Simulation summary

Be2HgZnS4 [Cm] / GLLB-SC / orientationally averaged effective hole mass (harmonic average) 0.600 m_e
Mo4AlGeC2 [P-6m2], -1.2% biaxial strain in the (10-10) plane / optB88-vdW / DOS within ~0.2 eV of E_F 0.564 states/eV per atom
Hg7 Se5 Te2 [R3m] / DFT-r2SCAN / V/N 31 Å³ per atom
Cd2 Ge1 Sn1 Sr3 [Imm2] / DFT-PBEsol (remark: doubtful: it relaxed to a cell whose proportions differ from the given one's by over 8%) / DOS within ~0.4 eV of E_F 0.592 states/eV per atom
Al1 Ca1 Ir1 Ti1 [P4/nmm], -0.5% biaxial strain parallel to (110) / DFT-HSE06 / calculated E_gap 0.0 eV
Al2 As3 In3 N2 [R3m], +2.4% equibiaxial strain in (0001), other strain components zero / DFT-r2SCAN / ⟨d_NN⟩ 2.280 angstrom / minimum distance from In to its nearest neighbors 2.164 angstrom / d_max from In to its first coordination shell 2.623 angstrom
WPdNi2Ge2 [P4mm] / DFT-r2SCAN / formation energy per atom -0.1 eV per atom
3R-TaSe₂, at p = 8 GPa / DFT (LDA) / calculated E_gap 0.0 eV [lab value: TaSe2 (R3m) at ambient pressure: band gap = 0 eV (a metal, no gap)]
Cu2 In1 Sn1 [Cmmm] / DFT-r2SCAN / V/N 18 Å³ per atom
Cd1 Hg3 S4 [R3m], ε_[112̄0] = +1.2%, uniaxial / DFT-r2SCAN / mean transverse strain ε_trans -0.470 %
Cl3 Cu1 Li1 [Cmc2₁] / rev-vdW-DF2 / V/N 20 Å³ per atom
Bi1 F6 N1 S2 [Cmmm], shear strain of +2.25% between the [100] and [010] directions / evGW0@r²SCAN / calculated min. direct gap 5.604 eV